Crystal, Space group, System, measured, Functional, Remark, Result
W2MoS5Te, "Cm, monoclinic", -, -, PBE+D3(BJ), -, mean spacing of the layers 6.283 Å
BaSn3, P63/mmc, "(0001) surface, 10.8 Å film", -, PBEsol, doubtful, density of states within about 0.2 eV of the Fermi level 0.337 states/eV per atom
(010)-oriented Au2S3 surface, "Fdd2, orthorhombic", 3.6-Å-thick slab, -, HSE06@PBE, "doubtful: the step to a band edge, which was taken from another method's bands, may not hold here", calculated band gap 0.19 eV
ε-Au3In, -, "tin dopant on an indium site (Sn_In), doped with 25% tin", -, MS2, -, density of states within about 0.4 eV of the Fermi level 0.321 states/eV per atom
rock-salt TlBr, Fm-3m, -, TlBr (Pm-3m): volume = 31.52 Å³/atom (diffraction), MACE-MPA-0 (machine-learned potential), -, volume 38.8 Å³/atom
CsRbCd8As6, "P2/m, monoclinic", -, -, r2SCAN+D3(BJ), doubtful: it includes the strain energy of another functional's geometry, energy of formation -0.33 eV/atom
layered alpha-LiAlO2, -, "neutral aluminum vacancy (V_Al), pure-element reservoirs, 28-atom supercell", -, r2SCAN+D4, doubtful: it includes the strain energy of another functional's geometry, defect formation energy 12.59 eV
(010)-oriented orthorhombic Mo2C surface, -, 12.1-Å-thick slab, -, PBEsol, doubtful: it includes the strain energy of another functional's geometry, surface energy 3.43 J/m2
SnSi2O6, "C2, monoclinic", -, -, rigid-ion Morse (force field), -, volume 14.8 Å³/atom
AlB2, -, "(11-20) film, about 8 Å thick, with Mg for the outermost Al", -, SCAN, -, density of states within about 0.2 eV of the Fermi level 0.194 states/eV per atom
W2SeTe3, "P3m1, trigonal", "antimony dopant on a tellurium site (Sb_Te) (site 3 of 3), 1/12 substitution", -, PET-OMat-S (machine-learned potential), doubtful: it includes the strain energy of another functional's geometry, substitution energy 0.94 eV
Sn3H, -, free-standing 2D crystal, -, PBEsol, -, work function 4.52 eV
GeSb2Se4, "R3m, rhombohedral", -, -, rev-vdW-DF2, -, volume 26.0 Å³/atom
(111)-oriented Mg3Sc surface, "Pm-3m, cubic", 7.8-Å-thick slab, -, PBEsol, -, work function 3.72 eV
CsBrF6, "R-3, rhombohedral", -, -, PBE, doubtful: it includes the strain energy of another functional's geometry, energy of formation -1.52 eV/atom
Nb4Co4Sn3Pb, "P-43m, cubic", -, -, PBEsol, -, calculated widest gap near the Fermi level 0.994 eV; calculated gap between filled and empty levels 0.994 eV